| crystal | symmetry | theory | remark | result | measured |
|---|---|---|---|---|---|
| yttrium copper silicide (YCuSi2) | No. 11 | r²SCAN | - | interband ε2 (0.5 eV) 67; interband ε2 (0.75 eV) 52; interband ε2 (1 eV) 43; interband ε2 (1.25 eV) 33; interband ε2 (1.5 eV) 29; interband ε2 (2 eV) 24 | - |
| actinium aluminum hydride (AcAlH6) | No. 166 | r²SCAN | - | field gradient Vzz (H) 0.68 ×10²¹ V/m²; field gradient's asymmetry (H) 0.66; quadrupole coupling size (H) 0.047 MHz; highest NQR line (H) 0.043 MHz | - |
| Tl2HgGeCl6 | No. 2 | r2SCAN+rVV10 | - | mean Bader basin volume (Tl) 32.4 Å³; mean Bader basin volume (Hg) 19.3 Å³; mean Bader basin volume (Ge) 15.2 Å³; mean Bader basin volume (Cl) 28.9 Å³ | - |
| Ag2GaSn intermetallic | No. 123 | r²SCAN | - | plasma frequency 8.87 eV; rms Fermi velocity 13.9 ×10⁵ m/s; resistivity times mean free path 8.99 ×10⁻¹⁶ Ω m²; lowest plasma frequency 8.12 eV; highest plasma frequency 9.22 eV; resistivity times mean free path along best axis 8.30 ×10⁻¹⁶ Ω m² | - |
| CaGaGe | P63/mmc | r²SCAN | - | formation energy -0.62 eV per atom | - |
| scandium zirconium phosphide (Sc2ZrP) | No. 63 | r²SCAN | - | shear modulus 62.8 GPa; Young's modulus 155 GPa; Poisson ratio 0.23; density 4.39 g/cm³; hydrostatic bulk modulus 95.3 GPa; universal anisotropy index 0.25 | - |
| palladium bismuth selenide (Pd6BiSe2) | No. 107 | r²SCAN | - | permittivity at 633 nm (ε1) -5.0; permittivity at 633 nm (ε2) 21 | - |
| Tl2212 | No. 139 | r²SCAN | - | volume 15.3 Å³ per atom | volume 14.52 Å³/atom (diffraction) |
| barium copper iron oxide (Ba3CuFe2O9) | No. 12 | r2SCAN+U | - | site moments (Cu) 0.44 μB; site moments (Fe) 3.18 μB | - |
| V2RhPd intermetallic | No. 123 | r²SCAN | - | largest spin moment within a sphere 0.97 μB | - |
| CsRa2BiO5 | Immm | r²SCAN | - | volume 20.5 Å³ per atom | - |
| Ca2Ni17 intermetallic | No. 166 | r²SCAN | - | mean Bader charge (Ca) 1.37 e; mean Bader charge (Ni) -0.16 e | - |
| strontium manganese aluminum selenide (Sr2MnAlSe5) | No. 36 | r2SCAN+rVV10 | - | plasma frequency 1.35 eV; rms Fermi velocity 2.11 ×10⁵ m/s; resistivity times mean free path 63.2 ×10⁻¹⁶ Ω m²; lowest plasma frequency 1.15 eV; highest plasma frequency 1.56 eV; resistivity times mean free path along best axis 47.8 ×10⁻¹⁶ Ω m² | - |
| Ru5PdAl6 intermetallic | No. 71 | r²SCAN | - | nearest neighbours (Ru–Al) 2.55 Å; nearest neighbours (Pd–Al) 2.63 Å | - |
| Ti3Mn2In intermetallic | No. 123 | r²SCAN | - | states at the Fermi level per eV per atom of its element (Ti 3d) 0.51; states at the Fermi level per eV per atom of its element (Mn 3d) 0.23; states at the Fermi level per eV per atom of its element (In 5s) 0.007; states at the Fermi level per eV per atom of its element (In 5p) 0.15 | - |
| TiWRh6 | P-6m2 | r²SCAN | - | colour CIELAB (L*) 85; colour CIELAB (a*) -2; colour CIELAB (b*) -3; colour CIELAB (C*) 3 | - |
| HfTaMo6 intermetallic | No. 38 | r²SCAN | - | resistivity times mean free path along worst axis 9.63 ×10⁻¹⁶ Ω m² | - |
| mercury cadmium fluoride (Hg4CdF12) | No. 139 | r²SCAN | - | computed band gap 0.00 eV | - |
| lanthanum copper silver silicide (La2CuAgSi2) | No. 187 | r²SCAN | - | permittivity at 633 nm (ε1) 0.84; permittivity at 633 nm (ε2) 15 | - |
| nickel silver silicide (Ni4Ag2Si7) | No. 12 | r²SCAN | - | mean Bader basin volume (Ni) 13.0 Å³; mean Bader basin volume (Ag) 17.8 Å³; mean Bader basin volume (Si) 13.2 Å³ | - |
| ZrCuAuIn intermetallic | No. 216 | r²SCAN | metallic, and in good metals electrons carry most of the heat | electronic thermal conductivity by Wiedemann Franz at 300 K 25 W/(m K); bulk over shear modulus 3.91; longitudinal sound speed 4.09 km/s; transverse sound speed 1.79 km/s; mean sound speed 2.02 km/s; Debye temperature 229 K; minimum lattice thermal conductivity 0.62 W/(m K) | - |
| TaPt3Zn2 intermetallic | No. 123 | r²SCAN | - | mean Bader charge (Ta) 1.29 e; mean Bader charge (Pt) -0.84 e; mean Bader charge (Zn) 0.62 e | - |
| copper nickel oxide (CuNi9O10) | No. 2 | r2SCAN+U | - | site moments (Cu) -0.62 μB | - |
| Cs2Re2S5 | R-3c | r2SCAN+rVV10 | - | formation energy -0.95 eV per atom | - |
| Cu2MgO4 | Fd-3m | r2SCAN shifted to the HSE06 gap | - | direct absorption at 589 nm 0.00 per μm; efficiency of an ideal solar cell 0.5 μm thick by direct absorption 10.2 % | - |
| TiCd intermetallic | No. 129 | r²SCAN | - | plasma frequency 4.21 eV; rms Fermi velocity 4.57 ×10⁵ m/s; resistivity times mean free path 16.0 ×10⁻¹⁶ Ω m²; lowest plasma frequency 3.78 eV; highest plasma frequency 4.41 eV; resistivity times mean free path along best axis 14.4 ×10⁻¹⁶ Ω m² | - |
| C16H10F8I2O3S | No. 2 | r2SCAN+rVV10 | - | energy above hull 338 meV/atom; cohesive energy 4.73 eV/atom; density 2.42 g/cm³; formation energy with spin-orbit coupling -0.525 eV/atom | - |
| γ-tantalum oxide nitride | - | GW (G0W0@r2SCAN) | - | computed least direct gap 3.75 eV; quasiparticle weight at valence top 0.77; quasiparticle weight at conduction bottom 0.79; computed band gap with spin-orbit coupling 3.50 eV; computed least direct gap with spin-orbit coupling 3.70 eV | smallest direct gap 2.59 eV (powder, optical), optical gap 2.15 eV (roughly, at an unstated temperature) |
| CeEuAl2O6 | Imm2 | HSE06 | - | computed least direct gap 0.30 eV | - |
| PuSe2IBr | P-1 | r2SCAN+rVV10 shifted to the HSE06 gap | - | refractive index at long wavelengths 2.72; electronic permittivity 7.39; refractive index at 589 nm 2.39; birefringence at long wavelengths 0.374; birefringence at 589 nm 0.589; onset of direct absorption at 1 per μm 1.05 eV | - |
| strontium indium tin chloride (SrIn2SnCl6) | No. 146 | HSE06 | - | computed least direct gap 3.45 eV; computed band gap with spin-orbit coupling 3.42 eV; computed least direct gap with spin-orbit coupling 3.42 eV | - |
| calcium europium bismuth oxide (Ca3EuBi2O) | No. 107 | r2SCAN+rVV10 | - | nearest neighbours (Ca–O) 2.37 Å; nearest neighbours (Eu–O) 2.91 Å; nearest neighbours (Eu–Bi) 3.25 Å; nearest neighbours (Ca–Bi) 3.29 Å | - |